Calculated properties

CN [Pnnm, #58] by r²SCAN (remark: without LO-TO splitting) -> highest zone-center phonon frequency 1351 cm⁻¹ [experimental value: CN (Pbca): highest zone-centre phonon = 2340 cm⁻¹ (20 K, Raman spectroscopy)]
AuAg2In [F222, #22] by GGA-PBEsol -> volume 18 Å³ per atom
MnNi2Al [Fm-3m] by HSE (remark: doubtful) -> lowest optical phonon at the zone centre (negative if imaginary) 224.8 cm⁻¹
SrNiTeO6 [P312] by DFT-LDA (remark: without LO-TO splitting) -> highest zone-center phonon frequency 694 cm⁻¹